ordered In₀.₂₅Al₀.₇₅Sb (#25), -0.8% uniaxial strain parallel to [100] by PBEsol (remark: doubtful) -> mean clamped-ion dielectric constant 13.00, mean long-wavelength refractive index 3.606
LaBiAl₂O₆ (#44) by r2SCAN (remark: doubtful: the cells may differ in a second way, such as a distortion that only some of them made, so their differences needn't come from the stated change) -> mean clamped-ion dielectric constant 4.958
BaSnSeO₆ (#149) by AM05 -> mean clamped-ion dielectric constant 3.533, mean long-wavelength refractive index 1.880, birefringence Δn (ne − no) -0.142
K₄H₂O₂BrCl (#6) by r²SCAN+D3(BJ)-ATM -> mean clamped-ion dielectric constant 2.336, mean long-wavelength refractive index 1.528
In4Se3S (R3m) by r2SCAN (remark: doubtful) -> mean clamped-ion dielectric constant 6.937, mean long-wavelength refractive index 2.634
KNa₅H₄F₂ (#8) by r2SCAN -> mean clamped-ion dielectric constant 2.474, mean long-wavelength refractive index 1.573
Rb₂KInI₄ (#10) by PBEsol -> mean clamped-ion dielectric constant 3.596, mean long-wavelength refractive index 1.896
AgGaSnO₄ (#82), constrained to the AgScSnO₄ lattice by PBEsol (remark: doubtful) -> mean clamped-ion dielectric constant 4.594, mean long-wavelength refractive index 2.143
alpha-zinc diphosphide, under biaxial strain of +2% in the (001) plane by r²SCAN+D3(BJ) -> mean clamped-ion dielectric constant 9.019, mean long-wavelength refractive index 3.003; vs experimental value: unstrained ZnP2 (P41212): refractive index 3.28 (single crystal, at 632.8 nm, in the basal plane, 293 K)
R-Nb2O5 (C2/m), -2% uniaxial strain along [001] by SG4 -> mean clamped-ion dielectric constant 5.401, mean long-wavelength refractive index 2.324; vs experimental value: unstrained Nb2O5 (B, C2/c): refractive index 2.64 (at 632.8 nm)
chalcopyrite magnesium germanium diarsenide by r2SCAN (remark: doubtful) -> mean clamped-ion dielectric constant 10.01, mean long-wavelength refractive index 3.164
SiGe₂S₆ (#43) by r2SCAN -> mean clamped-ion dielectric constant 4.154, mean long-wavelength refractive index 2.038
TiGeO4 (I41/a) by r²SCAN+D3(BJ)-ATM -> mean clamped-ion dielectric constant 5.917, mean long-wavelength refractive index 2.433, birefringence Δn (ne − no) -0.115
K₃Y₂LuTe₆ (#12) by PBEsol -> mean clamped-ion dielectric constant 6.944, mean long-wavelength refractive index 2.635
Sr₅Se₃STe (#8) by r2SCAN -> mean clamped-ion dielectric constant 4.756, mean long-wavelength refractive index 2.181
CsRbNa₂Ti₂O₆ (#38) by PBEsol -> mean clamped-ion dielectric constant 3.554, mean long-wavelength refractive index 1.885
Ba3Bi2O8 (R-3m) by AK13 -> mean clamped-ion dielectric constant 3.731, mean long-wavelength refractive index 1.932
In₂GaAl₃P₆ (#157) by r2SCAN -> mean clamped-ion dielectric constant 8.277, mean long-wavelength refractive index 2.877
HfZrSn₂O₈ (#71) by r²SCAN+D3(BJ)-ATM -> mean clamped-ion dielectric constant 4.240, mean long-wavelength refractive index 2.059
Cs₅CuO₂Te (#123), under 1 GPa pressure by r2SCAN (remark: doubtful) -> mean clamped-ion dielectric constant 3.576, mean long-wavelength refractive index 1.891
SnPbHgO₂Cl₂ (#8) by PBEsol -> mean clamped-ion dielectric constant 5.649, mean long-wavelength refractive index 2.377
Cd8SeTe7 (P-42m) by PBEsol (remark: doubtful) -> mean clamped-ion dielectric constant 9.041, mean phonon thermal conductivity κph at a temperature of 300 K 4.696 W/(m·K), κL perpendicular to c at room temperature 4.758 W/(m·K), lattice contribution to the c-axis thermal conductivity at room temperature 4.572 W/(m·K), direction-averaged lattice contribution to the thermal conductivity at room temperature with every element isotopically pure 4.750 W/(m·K), mean long-wavelength refractive index 3.007
FrAuS (#63) by PBEsol (remark: doubtful) -> mean clamped-ion dielectric constant 4.992, mean long-wavelength refractive index 2.234
LaLu₃S₄F₄ (#44) by r²SCAN+D4 -> mean clamped-ion dielectric constant 5.340, mean long-wavelength refractive index 2.311